{"compound": "orthorhombic BaLuCuS3", "space_group": "Cmcm", "method": "DFT (r2SCAN)", "density [g/cm³]": 5.823, "mean distance to the nearest neighbour [Å]": 2.521, "lattice constant a [Å]": 3.964, "lattice constant b [Å]": 13.49, "lattice constant c [Å]": 10.06, "mean distance from the Lu site to its 6 nearest neighbours [Å]": 2.696}
{"compound": "orthorhombic VRuIrSi3", "space_group": "Pmm2", "method": "DFT (r2SCAN)", "density [g/cm³]": 7.771, "mean distance to the nearest neighbour [Å]": 2.445, "lattice constant a [Å]": 3.933, "lattice constant b [Å]": 3.993, "lattice constant c [Å]": 5.831, "mean distance from the Ir site to its 8 nearest neighbours [Å]": 2.471}
{"compound": "tetragonal YV2Co2", "space_group": "I4/mmm", "method": "DFT-PBEsol", "density [g/cm³]": 6.797, "mean distance to the nearest neighbour [Å]": 2.461, "lattice constant a [Å]": 3.991, "lattice constant c [Å]": 9.470, "mean distance from the V site to its 4 nearest neighbours [Å]": 2.309}
{"compound": "Ga4TeSe3", "space_group": "R3m", "method": "HSE06+D3", "density [g/cm³]": 5.038, "mean distance to the nearest neighbour [Å]": 2.477, "lattice constant a [Å]": 7.679, "lattice constant c [Å]": 24.92}
{"compound": "tetragonal Mg2ZnS2Se", "space_group": "I4mm", "method": "DFT (r2SCAN)", "density [g/cm³]": 3.937, "mean distance to the nearest neighbour [Å]": 2.529, "lattice constant a [Å]": 3.722, "lattice constant c [Å]": 15.65, "mean distance from the Mg site to its 6 nearest neighbours [Å]": 2.632}
{"compound": "GeI3", "space_group": "R-3", "method": "HSE06+D3", "density [g/cm³]": 4.035, "mean distance to the nearest neighbour [Å]": 2.500, "lattice constant a [Å]": 7.424, "lattice constant c [Å]": 23.45, "mean distance from the I site to its first shell of neighbours [Å]": 2.512}
{"compound": "cubic NaBa2O6Cl", "space_group": "Fm-3m", "method": "DFT-PBEsol", "density [g/cm³]": 5.569, "mean distance to the nearest neighbour [Å]": 1.985, "lattice constant a [Å]": 7.999, "mean distance from the Cl site to its 6 nearest neighbours [Å]": 1.694}
{"compound": "CrPt3Se8", "space_group": "C2/m", "method": "rev-vdW-DF2", "density [g/cm³]": 8.530, "mean distance to the nearest neighbour [Å]": 2.518, "lattice constant a [Å]": 10.22, "lattice constant b [Å]": 7.472, "lattice constant c [Å]": 8.239, "β of the conventional cell [°]": 128.3}
{"compound": "cubic PAuF6", "space_group": "Fm-3m", "method": "DFT (r2SCAN)", "density [g/cm³]": 4.066, "mean distance to the nearest neighbour [Å]": 1.730, "lattice constant a [Å]": 8.236, "mean distance from the P site to its 6 nearest neighbours [Å]": 1.620}
{"compound": "Mg6S3Se2Te", "space_group": "R3m", "method": "DFT (r2SCAN)", "density [g/cm³]": 2.871, "mean distance to the nearest neighbour [Å]": 2.503, "lattice constant a [Å]": 4.159, "lattice constant c [Å]": 61.13, "mean distance from the Mg site to its 4 nearest neighbours [Å]": 2.551}
{"compound": "ZrCd2Sb", "space_group": "I-4m2", "method": "DFT-PBEsol", "density [g/cm³]": 8.516, "mean distance to the nearest neighbour [Å]": 3.008, "lattice constant a [Å]": 4.255, "lattice constant c [Å]": 9.432, "mean distance from the Cd site to its 12 nearest neighbours [Å]": 3.120}
{"compound": "In2Cu2Sn3", "space_group": "I4/mmm", "method": "DFT (r2SCAN)", "density [g/cm³]": 7.779, "mean distance to the nearest neighbour [Å]": 2.938, "lattice constant a [Å]": 3.180, "lattice constant c [Å]": 30.09, "mean distance from the Cu site to its 12 nearest neighbours [Å]": 2.961}
{"compound": "orthorhombic PdPtB", "space_group": "Fdd2", "method": "DFT (r2SCAN)", "density [g/cm³]": 13.38, "mean distance to the nearest neighbour [Å]": 2.108, "lattice constant a [Å]": 8.957, "lattice constant b [Å]": 10.84, "lattice constant c [Å]": 6.385}
{"compound": "AuAgSn4", "space_group": "R-3m", "method": "DFT (r2SCAN)", "density [g/cm³]": 8.511, "mean distance to the nearest neighbour [Å]": 2.907}
{"compound": "SrGa2P2", "space_group": "P63/mmc", "method": "DFT (r2SCAN)", "density [g/cm³]": 4.293, "mean distance to the nearest neighbour [Å]": 2.568, "lattice constant a [Å]": 3.908, "lattice constant c [Å]": 16.90, "mean distance from the Ga site to its 4 nearest neighbours [Å]": 2.448}
{"compound": "Mn7Pb", "space_group": "Fm-3m", "method": "DFT (r2SCAN)", "density [g/cm³]": 7.132, "mean distance to the nearest neighbour [Å]": 2.899, "lattice constant a [Å]": 8.199, "mean distance from the Pb site to its 12 nearest neighbours [Å]": 2.899}
{"compound": "hexagonal V3N", "space_group": "P6_322", "method": "DFT (r2SCAN)", "density [g/cm³]": 6.078, "mean distance to the nearest neighbour [Å]": 1.963, "lattice constant a [Å]": 4.805, "lattice constant c [Å]": 4.560, "mean distance from the V site to its 2 nearest neighbours [Å]": 1.963, "expt.": "V3N (phase not stated): density 5.987 g/cm³ (X-ray density)"}
{"compound": "tetragonal ZrNbMn2", "space_group": "I4_1/amd", "system": "↑↓↑↓ spin stacking of (110) planes", "method": "DFT-PBEsol", "density [g/cm³]": 8.336, "mean distance to the nearest neighbour [Å]": 2.620}
{"compound": "NaGaP", "space_group": "C2/m", "method": "DFT-PBEsol", "density [g/cm³]": 3.239, "mean distance to the nearest neighbour [Å]": 2.567, "lattice constant a [Å]": 9.551, "lattice constant b [Å]": 3.847, "lattice constant c [Å]": 7.013, "β of the conventional cell [°]": 100.1}
{"compound": "rock-salt CdO", "system": "(110)-plane biaxial strain: +2%", "method": "DFT (r2SCAN)", "density [g/cm³]": 8.022, "mean distance to the nearest neighbour [Å]": 2.354, "shortest distance from O to its first shell of neighbours [Å]": 2.354, "longest distance from O to its first shell of neighbours [Å]": 2.400, "strain normal to the (110) plane [%]": -1.946, "expt.": "unstrained CdO (rock-salt, Fm-3m): density 8.15 g/cm³"}
{"compound": "triclinic C8H12P4", "space_group": "P-1", "method": "HSE06+D3", "density [g/cm³]": 1.241, "mean distance to the nearest neighbour [Å]": 1.255, "lattice constant a [Å]": 5.703, "lattice constant b [Å]": 6.808, "lattice constant c [Å]": 8.435, "mean distance from the P site to its first shell of neighbours [Å]": 1.721}
{"compound": "monoclinic V2Se3SH2", "space_group": "Cm", "method": "HSE06+D3", "density [g/cm³]": 5.355, "mean distance to the nearest neighbour [Å]": 2.132, "lattice constant a [Å]": 11.00, "lattice constant b [Å]": 6.350, "lattice constant c [Å]": 7.552, "β of the conventional cell [°]": 118.7}
{"compound": "hexagonal MnCoGe", "space_group": "P6_3/mmc", "method": "DFT-PBEsol", "density [g/cm³]": 8.826, "mean distance to the nearest neighbour [Å]": 2.383, "lattice constant a [Å]": 4.019, "lattice constant c [Å]": 5.017, "mean distance from the Mn site to its 14 nearest neighbours [Å]": 2.619, "expt.": "a = 4.087, c = 5.316 Å (hexagonal Ni2In-type, X-ray diffraction)"}
{"compound": "tetragonal Au4MnSe4", "space_group": "I-42m", "method": "DFT (r2SCAN)", "density [g/cm³]": 8.996, "mean distance to the nearest neighbour [Å]": 2.560, "lattice constant a [Å]": 5.905, "lattice constant c [Å]": 12.27, "mean distance from the Se site to its 5 nearest neighbours [Å]": 2.626}
{"compound": "hexagonal Ag12Al5In", "space_group": "P-62m", "method": "DFT (r2SCAN)", "density [g/cm³]": 8.430, "mean distance to the nearest neighbour [Å]": 2.758, "lattice constant a [Å]": 7.799, "lattice constant c [Å]": 5.774, "mean distance from the In site to its 11 nearest neighbours [Å]": 2.861}
{"compound": "rhombohedral Co", "space_group": "R-3m", "method": "DFT (r2SCAN)", "density [g/cm³]": 9.188, "mean distance to the nearest neighbour [Å]": 2.469, "lattice constant a [Å]": 2.469, "lattice constant c [Å]": 18.15, "mean distance from the Co site to its 12 nearest neighbours [Å]": 2.470, "expt.": "Co (α): density 8.9 g/cm³ (293 K)"}
{"compound": "orthorhombic Ga2O3", "space_group": "Pbcn", "method": "DFT (r2SCAN)", "density [g/cm³]": 6.586, "mean distance to the nearest neighbour [Å]": 1.941, "lattice constant a [Å]": 7.363, "lattice constant b [Å]": 5.011, "lattice constant c [Å]": 5.124, "mean distance from the Ga site to its 6 nearest neighbours [Å]": 2.012, "expt.": "Ga2O3 (α (corundum type), R-3c): density 6.4762 g/cm³ (297 K, X-ray density)"}
{"compound": "monoclinic In2AlP3", "space_group": "C2/m", "method": "DFT-PBEsol", "density [g/cm³]": 5.072, "mean distance to the nearest neighbour [Å]": 2.514, "lattice constant a [Å]": 5.983, "lattice constant b [Å]": 4.557, "lattice constant c [Å]": 8.526, "β of the conventional cell [°]": 100.1}
{"compound": "Ni7Cu2", "space_group": "C2/m", "method": "DFT (r2SCAN)", "density [g/cm³]": 9.272, "mean distance to the nearest neighbour [Å]": 2.443, "lattice constant a [Å]": 10.51, "lattice constant b [Å]": 3.501, "lattice constant c [Å]": 5.520, "β of the conventional cell [°]": 108.5}
{"compound": "CdTiBr6", "space_group": "R-3", "method": "DFT (r2SCAN)", "density [g/cm³]": 4.699, "mean distance to the nearest neighbour [Å]": 2.552, "lattice constant a [Å]": 6.595, "lattice constant c [Å]": 18.00, "mean distance from the Ti site to its 6 nearest neighbours [Å]": 2.518}
{"compound": "tetragonal ZrSiS4", "space_group": "I4_1/amd", "method": "hybrid DFT (HSE06)", "density [g/cm³]": 3.256, "mean distance to the nearest neighbour [Å]": 2.200, "lattice constant a [Å]": 8.302, "lattice constant c [Å]": 7.325, "mean distance from the S site to its first shell of neighbours [Å]": 2.110}
{"compound": "tetragonal Sr2Pd3Sb4", "space_group": "P-4m2", "method": "DFT (r2SCAN)", "density [g/cm³]": 7.056, "mean distance to the nearest neighbour [Å]": 2.832, "lattice constant a [Å]": 4.607, "lattice constant c [Å]": 10.88, "mean distance from the Pd site to its 4 nearest neighbours [Å]": 2.650}